ScZr₂V [Pmm2, No. 25] was studied in PET-OMat-S (machine-learned potential), where its ΔHf equals 0.2 eV atom⁻¹. alpha-TiNBr ((001) in-plane biaxial strain of +0.75%) was studied in LDA (remark: without LO-TO splitting), where its ω_max(Γ) equals 652 cm⁻¹. LiZnH₂ [P4/mmm, No. 123] was studied in PET-OMAD-S (machine-learned potential), where its B0 equals 49 GPa. rhombohedral perovskite CsGeCl₃ (uniaxially strained by +0.75% along [11̄00]) was studied in PBE, where its calculated band-gap energy equals 2.1 eV. ordered WS₁.₇₅Se₀.₂₅ [P3m1, No. 156] ((0001) in-plane biaxial strain of -1%) was studied in PBE+D3(BJ), where its lattice parameter along the a axis equals 3.137 angstrom, its cell length c equals 24.51 angstrom, its mass density equals 8.257 g/cm3, its average nearest-neighbour interatomic distance equals 2.413 angstrom, its minimum first-shell distance around W equals 2.397 angstrom and its maximum first-shell W–neighbour separation r_max equals 2.520 angstrom. Within PBEsol, Mg₂TiSnO₆ [R3, No. 146] is found to have a minimum optical phonon frequency ω_min at the Γ point (imaginary modes negative) of 176.7 cm⁻¹, an average high-frequency dielectric constant of 4.393, a directionally averaged long-wavelength refractive index of 2.096 and a birefringence n∥ − n⊥ relative to the optic axis of -0.214. 2H-WSSe was studied in LDA, where its hole eff. mass (directional harmonic avg.) equals 0.713 m₀. Within PBEsol, ordered Al₁.₅Ga₀.₅O₃ [Cm, No. 8] ((010) in-plane biaxial strain of -4.5%) is found to have a volume of 9 Å³/atom. In₄GaScN₆ [Cm, No. 8] was studied in r2SCAN, where its mass density equals 6.209 g/cm3, its average nearest-neighbour interatomic distance equals 2.060 angstrom, its lattice parameter along the a axis equals 6.025 angstrom, its b equals 10.45 angstrom, its cell length c equals 5.592 angstrom and its lattice parameter β (conventional cell) equals 90.13 deg. ordered Mg₀.₅Zn₀.₅SnO₃ [R3, No. 146] was studied in PBEsol, where its electron effective mass m* equals 0.23 m₀. ZnSiSb2 [P3m1] was studied in PBE, where its lattice parameter along the a axis equals 4.318 angstrom, its cell length c equals 7.093 angstrom, its mass density equals 4.886 g/cm3, its average nearest-neighbour interatomic distance equals 2.617 angstrom, its minimum first-shell distance around Si equals 2.582 angstrom and its maximum first-shell Si–neighbour separation r_max equals 2.720 angstrom. Within r2SCAN, TiO2 [P3121] (-0.5% uniaxial strain along [11-20]) is found to have an energy relative to the unstrained structure of 0.080 meV/atom and a σ (uniaxial, tension positive) of -0.249 GPa. Within rev-vdW-DF2, ordered W₀.₅Mo₀.₅Se₀.₇₅Te₁.₂₅ [P3m1, No. 156] (uniaxially strained by -1% along [0001]) is found to have an electron effective mass m* of 0.46 m₀. ordered Ge₁.₅Si₁.₅N₄ [Imm2, No. 44] ((001) in-plane biaxial strain of -1.5%) was studied in LDA, where its maximum first-shell Ge–neighbour separation r_max equals 1.998 angstrom and its out-of-plane strain normal to (001) equals 1.179 %. HfZr2SiN4 [Pmm2] was studied in HSE06, where its calculated band-gap energy equals 0.0 eV. FeSi2 [P4/mmm] was studied in MACE-MPA-0 (machine-learned potential), where its ΔHf equals -0.4 eV atom⁻¹. Measurements on it find a formation enthalpy of -77.8 kJ/mol (tetragonal). RuCo₂ [I4/mcm, No. 140] was studied in PBEsol, where its ΔHf equals 0.6 eV atom⁻¹. VSnS4 [P3m1] (-1% biaxial strain in the (0001) plane) was studied in PBE+D3(BJ), where its net magnetic moment μ equals 0.2 μB per atom. ZnTe ((001) in-plane biaxial strain of +1.2%) was studied in revPBE+D3(BJ) (remark: without LO-TO splitting), where its ω_max(Γ) equals 188 cm⁻¹. When unstrained ZnTe (zinc blende, F-43m) is measured, the highest zone-centre phonon is 177 cm⁻¹ (single crystal, 300 K, off-resonance Raman). Within SevenNet-0 (machine-learned potential), Na₃Cl₂Br [P6̄m2, No. 187] ((0001) in-plane biaxial strain of -1.5%) is found to have a volume of 24 Å³/atom. Within r2SCAN, ordered InP₀.₅As₀.₂₅Sb₀.₂₅ [P4̄2m, No. 111] is found to have a ΔHf of -0.3 eV atom⁻¹. Within r2SCAN, TiNbC [P3m1, No. 156] ((0001) in-plane biaxial strain of -1%) is found to have a density of states N(E) averaged over approximately EF ± 0.2 eV of 0.928 states/eV per atom and a mean Fermi velocity ⟨vF⟩ of 2.705 10⁵ m/s. Ba₂NiOsO₆ [P3̄m1, No. 164] was studied in PBE+U, where its net magnetic moment μ equals 0.4 μB per atom. When it is measured, the saturation moment per atom is 0.071 μB (powder, 5 K, SQUID isothermal magnetization). ordered W₀.₅Mo₀.₅SSe [P3m1, No. 156] was studied in TASK, where its calculated band-gap energy equals 0.9 eV. Experiment gives W0.5Mo0.5SSe (alloy, P63/mmc) an optical gap of 1.74 eV (nanostructure, UV-Vis absorbance). Within LDA, ZnWO₄ [I4₁/a, No. 88] (remark: doubtful: it relaxed to a cell whose proportions differ from the given one's by over 8%) is found to have a volume of 10 Å³/atom. Measurements on ZnWO4 (P2/c) find a volume of 11.07 Å³/atom (293 K, diffraction). ordered In₀.₅Al₀.₅P₀.₅Sb₀.₅ [Pmm2, No. 25] (+2% (001) biaxial strain, out-of-plane dimension fixed) was studied in PET-OMat-S (machine-learned potential), where its minimum optical phonon frequency ω_min at the Γ point (imaginary modes negative) equals 68.98 cm⁻¹. LaY2ScO6 [P3m1] was studied in r2SCAN, where its volume equals 14 Å³/atom. SrSnF₄ [P4/nmm, No. 129] was studied in LDA, where its volume equals 15 Å³/atom. SrTiO₃ [P4mm, No. 99] was studied in LDA (remark: doubtful), where its hole eff. mass (directional harmonic avg.) equals 1.092 m₀. Within PBEsol, hcp Cd [P6₃/mmc, No. 194] ((101̄0) in-plane biaxial strain of -4.5%) is found to have a cell length c of 5.382 angstrom, a mass density of 8.911 g/cm3, an average nearest-neighbour interatomic distance of 2.809 angstrom, a minimum first-shell distance around Cd of 2.809 angstrom, a maximum first-shell Cd–neighbour separation r_max of 3.760 angstrom and an out-of-plane strain normal to (101̄0) of 8.837 %. Experiment gives unstrained Cd (distorted hcp, P63/mmc) a = 2.979, c = 5.618 Å (299 K). Experiment gives unstrained Cd (hexagonal, P63/mmc) a density of 8.65 g/cm³ (298 K). Within r2SCAN, LaCu₂ [P6/mmm, No. 191] is found to have a density of states N(E) averaged over approximately EF ± 0.2 eV of 0.597 states/eV per atom and a mean Fermi velocity ⟨vF⟩ of 5.623 10⁵ m/s. Cu₅NiSn₂ [Pm, No. 6] was studied in PBE, where its density of states N(E) averaged over approximately EF ± 0.2 eV equals 0.340 states/eV per atom.